Calculated properties

compound; symmetry; functional; density of states within about 0.2 eV of the Fermi level [states/eV per atom]; mean Fermi velocity [10⁵ m/s]; shear modulus (Hill average) [GPa]; Young's modulus (Hill average) [GPa]; elastic constant C11 [GPa]; elastic constant C12 [GPa]; experimental value
rock-salt NZr; Fm-3m; DFT-PBE; 0.333; 10.26; 152.5; 381.0; 537.6; 111.5; shear modulus 153 GPa (rock salt, average shear modulus), Young's modulus 510 GPa (fcc), C11 471 GPa (295 K, neutron scattering), C12 88 GPa (rock salt)